DFT results

According to r²SCAN, VCoSi (Pnma) (+2% biaxial strain in the (010) plane) has a longest distance from Si to its first shell of neighbours of 2.534 Å and a strain normal to the (010) plane of -2.164 %.
At the GGA-PBEsol level, La2ScAlSe6 (Fm-3m) shows a hole mass (harmonic mean over directions) of 0.368 m_e.
At the BEEF-vdW level, La<sub>3</sub>Fe<sub>2</sub>Ge<sub>4</sub> (C2/m) shows a density of states within about 0.2 eV of the Fermi level of 0.839 states/eV per atom, a spin polarisation near the Fermi level of -21.05 % and a largest spin moment on one atom of 0.629 μB.
According to PET-MAD-S 1.6 (machine-learned potential), YGe<sub>3</sub> (Cmcm) has a bulk modulus of 77 GPa.
At the HSE level, Y<sub>2</sub>Pd<sub>2</sub>O<sub>5</sub> (P4<sub>2</sub>/m) shows a calculated smallest direct gap of 3.240 eV.
According to r²SCAN+rVV10, Mg<sub>2</sub>Hg<sub>2</sub>S<sub>3</sub>Se (R-3m) has a density of states within about 0.2 eV of the Fermi level of 0.152 states/eV per atom.
At the BEEF-vdW level, Cu<sub>6</sub>Ge (R-3m) shows a volume of 13 Å³ per atom.
According to PET-OMAD-S (machine-learned potential), CaPdSn<sub>2</sub> (Pnma) (remark: without LO-TO splitting) has a highest zone-center phonon of 195 cm⁻¹.
According to GGA-PBEsol, YCr<sub>2</sub>AlO<sub>6</sub> (R3) (R3 atomic arrangement with 100% mixed pairs) has a volume of 10 Å³ per atom.
According to PET-OMAD-S (machine-learned potential), Al<sub>7</sub>N<sub>3</sub>P<sub>3</sub>As (Imm2) has a shear modulus (Hill average) of 50.74 GPa, a Young's modulus (Hill average) of 132.6 GPa, a Poisson's ratio (Hill average) of 0.307, a Vickers hardness (empirical estimate) of 7.662 GPa, a longitudinal speed of sound in a polycrystal of 7.767 km/s and a transverse speed of sound in a polycrystal of 4.101 km/s.
At the GGA-PBEsol level, HfZrNb<sub>2</sub>Ga<sub>2</sub> (P4/nmm) shows a calculated band gap of 0.0 eV.
According to AM05, CsO<sub>3</sub>Cl (R3m) has a volume of 19 Å³ per atom. Experiment gives it a volume of 19.67 Å³/atom (298 K, diffraction).
At the PET-OMat-S (machine-learned potential) level, Mo<sub>4</sub>TaN<sub>4</sub> (I4/m) shows a volume of 11 Å³ per atom.
According to HSE, TaPt (Pm-3m) has a formation energy of -0.3 eV per atom.
According to r²SCAN, Li<sub>2</sub>PbNb<sub>2</sub>O<sub>7</sub> (I4/mmm) has an electron effective mass of 0.47 electron masses.
At the r²SCAN level, Ag<sub>12</sub>CuIn<sub>3</sub> (P4/mmm) shows a formation energy of 0.0 eV per atom.
According to GGA-PBEsol, Ni<sub>3</sub>AuSn<sub>2</sub>Sb (Cm) ((001) biaxial strain, ε = +3%) has a density of states within about 0.2 eV of the Fermi level of 0.480 states/eV per atom, an energy relative to the unstrained cell of 15.29 meV/atom and a mean in-plane stress, positive in tension of 4.708 GPa.
According to HSE, K2SnF6 (P-31m) has a density of 3.157 g/cm³, a mean distance to the nearest neighbour of 2.134 Å, a lattice constant a of 6.141 Å, a lattice constant c of 5.006 Å and a mean distance from the K site to its 6 nearest neighbours of 2.668 Å.
According to DFT-LDA, Rb<sub>2</sub>LaInO<sub>4</sub> (P2/m) has an electron effective mass of 0.30 electron masses.
According to GGA-PBEsol, Y<sub>3</sub>NbO<sub>7</sub> (Cmcm) ((001) biaxial strain, ε = +1.6%) (remark: doubtful) has an electron effective mass of 1.60 electron masses.
According to LAK, cubic double perovskite barium ferromolybdate has a magnetic moment of 0.4 μB per atom. Measurements on it find a saturation moment per atom of 0.372 μB (polycrystal, 10 K, SQUID magnetometry).
At the HSE level, In<sub>2</sub>Sc<sub>3</sub>BN<sub>6</sub> (Pm) (remark: doubtful) shows an electron effective mass of 0.48 electron masses.
According to GGA-PBEsol, YTi<sub>2</sub>Co<sub>3</sub> (P4/mmm) (constrained to the YHf<sub>2</sub>Co<sub>3</sub> lattice) (remark: doubtful) has a density of states within about 0.2 eV of the Fermi level of 0.879 states/eV per atom, a magnetocrystalline anisotropy (positive for an easy axis) of -0.031 meV/atom and an orbital moment of the most magnetic element of 0.040 μB.
At the PET-MAD-S 1.6 (machine-learned potential) level, W<sub>5</sub>Ta (P4/mmm) shows a volume of 16 Å³ per atom.
According to r²SCAN, TlAg<sub>2</sub>BiCl<sub>6</sub> (R-3) has a volume of 31 Å³ per atom.
At the r²SCAN level, Ge<sub>4</sub>Si<sub>7</sub>C (Pm) shows a volume of 19 Å³ per atom.
At the r²SCAN level, Y2Ru2O7 (Fd-3m) (-1.5% uniaxial strain along [001], other dimensions held) shows a mean distance to the nearest neighbour of 2.047 Å, a shortest distance from Y to its first shell of neighbours of 2.189 Å and a longest distance from Y to its first shell of neighbours of 2.429 Å.
According to optB88-vdW, AgKIn2O2 (Cm) (remark: doubtful: it relaxed to a cell whose proportions differ from the given one's by over 8%) has a volume of 21 Å³ per atom.
At the rev-vdW-DF2 level, silver cyanide (AgCN) (R3m) (+1% equibiaxial strain in (11-20), other strain components zero) shows an electron effective mass of 0.66 electron masses.
According to N12, Ga<sub>3</sub>AlBAs<sub>5</sub> (R3m) has a volume of 21 Å³ per atom.
According to r²SCAN+D3(BJ), HfZrMoSe<sub>6</sub> (R3) has a volume of 24 Å³ per atom.
According to HSE, orthorhombic Cu2GeS4Zn (Ama2) (+1.5% biaxial strain in the (100) plane, other dimensions held) has a calculated band gap of 0.0 eV. As measured, unstrained Cu2GeS4Zn (Pmn21) has a band gap of 2.02 eV (300 K, polarized absorption).